| Compound | Space group | System | Method | Remark | Result | lab value |
|---|---|---|---|---|---|---|
| cubic AlLaO$_{3}$ | Pm-3m | - | LDA | doubtful | hole mass (harmonic mean over directions) 0.830 m_e | - |
| BaO$_{6}$SrTiZr | Pmm2 | (001) in-plane biaxial strain of +4.5%, no out-of-plane cell relaxation | r²SCAN | - | calculated smallest direct gap 2.974 eV | - |
| Na2ClBr | R-3m | +2% biaxial strain in the (10-10) plane, other dimensions held | PBE0@PBE | - | calculated band gap 5.9 eV | - |
| Ag$_{7}$Li | Fm-3m | - | LDA | - | volume 16 Å³/atom | - |
| CoMnSe$_{2}$Zr$_{2}$ | R3m | -2% biaxial strain parallel to (0001) | GGA-PBE | - | volume 16 Å³/atom | - |
| NaFeO2 | P41212 | started as P212121 | optB86b-vdW | not the ground state | net magnetic moment 1.2 μB/atom | NaFeO2 (R-3m): saturation moment per atom = 1.25 μB (in a saturating field, pulsed-field magnetization to 25 T) |
| Sr2MnGe2O8 | P4bm | - | PBE+U | - | net magnetic moment 0.2 μB/atom | - |
| GeN$_{2}$Zn | P3m1 | +0.75% biaxial strain parallel to (0001) | PET-OMat-S+D3(BJ) (machine-learned potential) | - | energy relative to the unstrained cell 1.408 meV/atom; mean in-plane stress, positive in tension 2.521 GPa | - |
| AuGaO$_{2}$ | P4/mmm | fixed AuInO$_{2}$ cell | PBE+D3(BJ) | - | calculated band gap 0.0 eV | - |
| GeHf$_{3}$O$_{8}$ | Pmm2 | - | GGA-PBEsol | doubtful | mean distance to the nearest neighbour 1.949 Å | - |
| LuTaYZr | Pmm2 | - | SevenNet-l3i5 (machine-learned potential) | - | formation energy 0.2 eV/atom | - |
| ordered Cd$_{0.8}$Hg$_{0.2}$S | Imm2 | +2% biaxial strain parallel to (001) | GGA-PBEsol | - | lattice constant a 4.212 Å; lattice constant b 21.04 Å; lattice constant c 5.652 Å; density 5.375 g/cm³; mean distance to the nearest neighbour 2.532 Å; shortest distance from S to its first shell of neighbours 2.529 Å | unstrained Cd0.8Hg0.2S (phase not stated): density = 5.492 g/cm³ (orthorhombic, calculated from X-ray cell) |
| ClInLiP | P-6m2 | - | GGA-PBE | - | lattice constant a 5.037 Å; lattice constant c 4.917 Å; density 2.892 g/cm³; mean distance to the nearest neighbour 2.458 Å | - |
| Al$_{2}$Ga$_{3}$InN$_{6}$ | R3 | -3% biaxial strain parallel to (0001) | PET-OMAD-S (machine-learned potential) | - | energy relative to the unstrained cell 27.11 meV/atom; mean in-plane stress, positive in tension -12.84 GPa | - |
| ordered Sn$_{0.1}$Si$_{0.4}$Ge$_{0.5}$ | I-4m2 | - | GFN1-xTB (tight binding) | doubtful: the gap is so narrow that the bands may be inverted | mean electron effective mass 0.24 m_e | - |
| MgPb$_{3}$S$_{5}$Sn | I4mm | - | GGA-PBEsol | - | lattice constant a 4.095 Å; lattice constant c 28.71 Å; density 6.380 g/cm³; mean distance to the nearest neighbour 2.697 Å | - |
| InO$_{3}$Ti | R3c | - | LDA | - | density of states within about 0.2 eV of the Fermi level 0.551 states/eV per atom | - |
| ordered SnSe$_{0.5}$Te$_{1.5}$ | P-6m2 | fixed Mo$_{2}$SeTe$_{3}$ cell | rev-vdW-DF2 | - | mean distance to the nearest neighbour 2.949 Å; mean distance from the Sn site to its 6 nearest neighbours 2.988 Å | - |
| Al$_{3}$As$_{2}$InP$_{2}$ | Pm | - | GGA-PBE | - | hole mass (harmonic mean over directions) 0.217 m_e | - |
| B$_{2}$HfV | Pmn2$_{1}$ | fixed HfTiB$_{2}$ cell | LDA | - | density of states within about 0.2 eV of the Fermi level 0.437 states/eV per atom | - |
| Cr$_{3}$Li$_{2}$O$_{8}$Te | R-3m | +2.25% biaxial strain parallel to (10-10) | GGA-PBE | - | net magnetic moment 0.6 μB/atom | - |
| AlGa$_{3}$In$_{2}$P$_{6}$ | Cm | - | PET-MAD-S 1.6 (machine-learned potential) | - | lowest optical phonon at the zone centre (negative if imaginary) 58.34 cm⁻¹ | - |
| ordered W$_{0.5}$Mo$_{0.5}$S$_{2}$ | R3m | - | PBE+D3(BJ) | - | volume 17 Å³/atom | - |
| Ba2FeNbO6 | P4/mmm | +3.6% shear strain between [100] and [001] | SevenNet-l3i5 (machine-learned potential) | - | energy relative to the unstrained cell 4.837 meV/atom; shear stress 3.080 GPa | - |